1. orthorhombic Ge₄SiSn₃ (No. 25), at 1.5 GPa: r²SCAN lattice constant a 4.172 Å, lattice constant b 4.207 Å, lattice constant c 11.95 Å, density 5.344 g/cm³, mean distance to the nearest neighbour 2.536 Å, shortest distance from Si to its first shell of neighbours 2.460 Å
2. orthorhombic S₂Si (No. 72), -0.5% uniaxial strain along [100]: HSE06+D3 lattice constant a 5.538 Å, lattice constant b 10.20 Å, lattice constant c 5.534 Å, density 1.959 g/cm³, mean distance to the nearest neighbour 2.125 Å, shortest distance from S to its first shell of neighbours 2.125 Å [experimental value: S2Si (Ibam): a = 5.564 Å (structure determination, on the paper's own axes); unstrained S2Si (orthorhombic, Ibam): density = 2.04 g/cm³]
3. ZnInGaTe2S2 (P1): r²SCAN lattice constant a 5.552 Å, lattice constant b 5.812 Å, lattice constant c 7.027 Å, density 4.945 g/cm³, mean distance to the nearest neighbour 2.435 Å
4. wurtzite MgO: r²SCAN lattice constant a 3.284 Å, lattice constant c 5.025 Å, density 2.852 g/cm³, mean distance to the nearest neighbour 1.968 Å, mean distance from O to its 4 nearest neighbours 1.972 Å [experimental value: MgO (magnesia, Fm-3m): density = 3.58 g/cm³]
5. hexagonal CCoN₂ (No. 194): r²SCAN lattice constant a 2.989 Å, lattice constant c 9.144 Å, density 4.646 g/cm³, mean distance to the nearest neighbour 1.430 Å
6. Cs2PbF6 (P-3m1), at 4.5 GPa: r²SCAN lattice constant a 6.204 Å, lattice constant c 4.734 Å, density 6.176 g/cm³, mean distance to the nearest neighbour 2.257 Å, shortest distance from F to its first shell of neighbours 2.067 Å, longest distance from F to its first shell of neighbours 2.067 Å
7. rhombohedral Br₆MgSn (No. 148), -3% biaxial strain in the (0001) plane: r²SCAN lattice constant a 6.450 Å, lattice constant c 18.46 Å, density 4.662 g/cm³, mean distance to the nearest neighbour 2.638 Å, shortest distance from Sn to its first shell of neighbours 2.632 Å, longest distance from Sn to its first shell of neighbours 2.632 Å
8. Y2AsN (P4/mmm), at 10 GPa: r²SCAN lattice constant a 3.729 Å, lattice constant c 5.308 Å, density 6.001 g/cm³, mean distance to the nearest neighbour 2.637 Å, shortest distance from As to its first shell of neighbours 2.637 Å, longest distance from As to its first shell of neighbours 2.654 Å
9. trigonal Al₂As₂InN (No. 156), -0.5% biaxial strain in the (0001) plane: r²SCAN lattice constant a 3.839 Å, lattice constant c 9.393 Å, density 4.606 g/cm³, mean distance to the nearest neighbour 2.205 Å, shortest distance from In to its first shell of neighbours 2.304 Å, longest distance from In to its first shell of neighbours 2.304 Å
10. Cd2Sn2As2BiSb (C2), +1.2% uniaxial strain along [100]: r²SCAN lattice constant a 14.38 Å, lattice constant b 6.264 Å, lattice constant c 6.450 Å, density 6.055 g/cm³, mean distance to the nearest neighbour 2.715 Å, shortest distance from Bi to its first shell of neighbours 2.891 Å
11. tetragonal BrCsO₄ (No. 141): HSE06 lattice constant a 5.831 Å, lattice constant c 15.01 Å, density 3.604 g/cm³, mean distance to the nearest neighbour 1.883 Å, mean distance from Br to its 4 nearest neighbours 1.609 Å [experimental value: a = 5.751, c = 14.821 Å (diffraction)]
12. NbAlN2 (I41/amd): r²SCAN lattice constant a 4.304 Å, lattice constant c 8.379 Å, density 6.329 g/cm³, mean distance to the nearest neighbour 1.985 Å